DFT results

In3GaAs2P2 in Amm2 by DFT-PBEsol → bulk modulus 63 GPa
Ni1 O1 in R$\bar{3}$m by HSE03 → calculated widest gap near the Fermi level 4.212 eV, calculated gap between filled and empty levels 4.212 eV, largest spin moment on one atom 1.639 μB; vs lab value: band gap 4.0 eV (powder, O K-edge x-ray emission and absorption), ordered moment 1.8 μB (NaCl type, rhombohedrally distorted, for Ni)
Bi1 Na1 S2 in R$\bar{3}$m by HSE06@PBE → calculated smallest direct gap 2.249 eV; vs lab value: Bi1 Na1 S2 (alloy, Fm-3m): band gap 1.4 eV (nanostructure, optical absorption)
Si5C7 in P1 by DFT-r2SCAN (remark: doubtful) → energy of mixing from Si and C in the P43212 structure 106.9 meV/atom
Al1 B1 P2, point defect Si$_{Al}$ in a sheet, 1 out of 8 by DFT-PBE → net spin moment of the cell 1 μB, largest spin moment on one atom 0.279 μB
Ir1 Ni1 Pt6 Si8 in Cm by PET-OMat-S (machine-learned potential) → shear modulus (Hill average) 70.55 GPa, Young's modulus (Hill average) 187.2 GPa, highest zone-centre vibration of the computed cell 424.7 cm⁻¹, energy of mixing from Pt3NiSi4 and Pt3IrSi4 in the Cm structure 0.720 meV/atom, Poisson's ratio (Hill average) 0.327, longitudinal speed of sound in a polycrystal 4.875 km/s
Al1 Ga1 In1 P1 Sb2 in C222$_{1}$ by DFT (LDA) (remark: doubtful: it includes the strain energy of another functional's geometry) → energy of formation -0.20 eV/atom
Al3 Ru2 in I4/mmm, (0 0 1) surface plane, film thickness 14.4 Å by DFT-PBE → mean distance to the nearest neighbour 2.543 Å, distance between the film's outermost nuclei 12.61 Å, shortest distance between two atoms 2.489 Å
ordered HgSe$_{0.5}$S$_{0.5}$ in P$\bar{4}$m2 by PET-MAD-S 1.6 (machine-learned potential) → bulk modulus 50 GPa
Pd1 Th1 in Pnma by DFT-PBEsol → elastic Debye temperature 157.0 K
MoO$_{3}$-II, two-dimensional crystal, 1L nanosheet by rev-vdW-DF2 → cleavage energy 0.28 J/m2
ordered Ta$_{0.5}$Nb$_{0.5}$N in Cmc2$_{1}$ by DFT-PBEsol → shear modulus (Hill average) 243.2 GPa, Young's modulus (Hill average) 592.4 GPa, Poisson's ratio (Hill average) 0.218, longitudinal speed of sound in a polycrystal 7.569 km/s, transverse speed of sound in a polycrystal 4.545 km/s, elastic Debye temperature 680.4 K